Computed values

HSE06+D3 gives Ca₂SeBr₂ in P3̄m1 a calculated Eg^dir of 4.88 eV, a calculated fundamental gap including spin–orbit effects of 4.04 eV, a mass density of 3.72 g/cc and an energy relative to competing phases of 7 meV per atom.

HSE06 gives ordered Mg₀.₈Cd₀.₂Te in P3m1 a calculated Eg^dir of 2.49 eV.

HSE06 predicts that PbGeS2 in R3m has a calculated Eg^dir of 0.66 eV.

HSE06 gives MgSc2S4 in Fd-3m a calculated Eg^dir of 2.63 eV. In the lab, MgSc2S4 (Fd-3m) shows a band gap of 3.0 eV (powder, 300 K, optical).

r2SCAN+U predicts that RaSrCu₂O₄ in P4/mmm has a calculated Eg^dir of 1.02 eV and a calculated fundamental gap including spin–orbit effects of 0.52 eV.

HSE06 predicts that Ca₂InPN₄ in Pmn2₁ has a calculated Eg^dir of 2.12 eV.

HSE06 predicts that Cu₂MgSiTe₄ in I4̄2m has a calculated Eg^dir of 1.67 eV, a mass density of 5.11 g/cc and an energy relative to competing phases of -2 meV per atom.

HSE06+D3 predicts that calcium iodide (CaI₂) in P3̄m1 has a calculated Eg^dir of 5.24 eV, a mass density of 4.27 g/cc and an energy relative to competing phases of -694 meV per atom. In the lab, it shows a density of 3.956 g/cm³.

HSE06 gives ordered Hg₀.₅Zn₀.₅S in R3m a calculated Eg^dir of 1.39 eV, a mass density of 6.00 g/cc and an energy relative to competing phases of 33 meV per atom.

HSE06 predicts that Sc2O2Se in P63/mmc has a calculated Eg^dir of 2.81 eV.

HSE06 predicts that Cs₄P₂Se₉ in C2/c has a calculated Eg^dir of 2.44 eV.

HSE06 predicts that Ag₂CdGeS₄ in Pna2₁ has a calculated Eg^dir of 2.01 eV. When it is measured, the band gap is 2.32 eV (UV/vis/NIR diffuse reflectance).

HSE06 gives calcium acid pyrophosphate (CaH₂P₂O₇) in C2/c a calculated Eg^dir of 7.78 eV.

HSE06+D3 gives tetragonal bismuth oxybromide in P4/nmm a calculated Eg^dir of 3.30 eV, a calculated fundamental gap including spin–orbit effects of 2.67 eV, a mass density of 8.45 g/cc and an energy relative to competing phases of -94 meV per atom. Experiment gives BiOBr (P4/nmm) a smallest direct gap of 3.0 eV (293 K, optical absorption), an optical gap of 2.64 eV (tetragonal matlockite) and a density of 8.082 g/cm³ (tetragonal, E0_1 type).

r2SCAN+U gives AgNiF₅ in C2/c a calculated Eg^dir of 0.76 eV.

HSE06 gives CaNb₂O₄ in Pbcm a calculated Eg^dir of 2.35 eV.